Simulation summary

Cd2AlPN4 (space group I-4) | DD-RSH-CAM with spin-orbit coupling | calculated band gap 3.25 eV
triclinic KVMoO6 (space group P1) | HSE06 hybrid DFT | calculated band gap 3.96 eV
monoclinic BaCuBS3 (space group P21/c) | r2SCAN meta-GGA | calculated band gap 1.68 eV
K3Mn2Sn2 (space group P6/mmm) | r2SCAN meta-GGA | calculated band gap 0.00 eV
Rb2PdSb2 (space group Cmcm) | r2SCAN+rVV10 | calculated band gap 0.95 eV
orthorhombic MnVO3 (space group Pna21) | r2SCAN meta-GGA | calculated band gap 0.00 eV
orthorhombic BeAl2O4 (beryllium aluminate) (space group Pnma) | PBE0 | calculated band gap 9.13 eV [expt.: band gap 9.0 eV (chrysoberyl, single crystal)]
orthorhombic LaTaO4 (lanthanum tantalate) (space group Pmma) | HSE06 hybrid DFT | calculated band gap 4.34 eV
RbScSnO4 (space group Pm) | HSE06 hybrid DFT | calculated band gap 4.51 eV
monoclinic Sr2MgP2 (space group P21/c) | DD-r2SCANH with spin-orbit coupling | calculated band gap 2.78 eV
rhombohedral FeCr3S6 (space group R-3) | r2SCAN meta-GGA | calculated band gap 0.33 eV
orthorhombic Sr2ScAlO5 (space group Ima2) | HSE06 hybrid DFT | calculated band gap 4.91 eV
ThMnCN (space group Pnma) | HSE06 hybrid DFT | calculated band gap 0.10 eV
rhombohedral KNa(NO3)2 (space group R3), spin-paired calculation | r2SCANh | calculated band gap 4.62 eV
rhombohedral NbSeBr (space group R3m) | DD-r2SCANH with spin-orbit coupling | calculated band gap 1.04 eV
monoclinic ZrNI (zirconium nitride iodide) (space group P21/m) | HSE06 hybrid DFT | calculated band gap 2.70 eV
AcBiO3 (space group P4/nmm) | r2SCAN+rVV10 | calculated band gap 0.63 eV
monoclinic SrZnSi2N4 (space group P21) | HSE06 hybrid DFT | calculated band gap 3.48 eV
NaMn3AsTe2 (space group P21/m) | r2SCAN meta-GGA | calculated band gap 1.37 eV
orthorhombic TlFeSe2 (space group F222) | HSE06 hybrid DFT | calculated band gap 1.55 eV [expt.: TlFeSe2 (C2/m): band gap 0.68 eV (electrical conductivity vs temperature)]
orthorhombic LiTi2O4 (space group Imm2) | r2SCAN meta-GGA | calculated band gap 0.00 eV
hexagonal K3Se2Cl (space group P-62m) | HSEsol | calculated band gap 1.70 eV
cubic Cs2AgBiBr6 (cesium silver bismuth bromide) (space group Fm-3m) | DD-RSH-CAM with spin-orbit coupling | calculated band gap 2.71 eV [expt.: band gap 2.1 eV (cubic double perovskite (elpasolite), powder, diffuse reflectance UV-vis)]
tetragonal Cs2Na2PbTe4 (space group P42/mcm) | r2SCAN meta-GGA | calculated band gap 0.53 eV
ReGa2Ge (space group P42/mnm) | DFT (PBE) | calculated band gap 0.22 eV
tetragonal Li2MgCdAs2 (space group P-4m2) | HSE06 hybrid DFT | calculated band gap 1.56 eV
orthorhombic IrReO4 (space group Cmmm) | DFT (PBEsol) | calculated band gap 0.00 eV
triclinic LuCuAu2Cl6 (space group P-1) | HSE06 hybrid DFT | calculated band gap 3.56 eV
orthorhombic LiSiAsTe (space group Pca21) | HSE06 hybrid DFT | calculated band gap 1.99 eV
half-Heusler yttrium palladium bismuthide | HSE06 hybrid DFT | calculated band gap 0.31 eV [expt.: band gap 0.1 eV (4.6 K, scanning tunnelling spectroscopy)]
trirutile manganese antimonate | PBE+U | calculated band gap 0.00 eV [expt.: MnSb2O6 (P321): band gap 1.78 eV (nanostructure, photoacoustic spectroscopy)]
tetragonal Bi2O2Te (bismuth oxytelluride) (space group I4/mmm) | HSE06 hybrid DFT | calculated band gap 0.35 eV